## double perovskite WCa3O6
revTPSS results
cell volume per atom: 12.9 A^3/atom
expt.: volume = 12.91 Å³/atom (diffraction)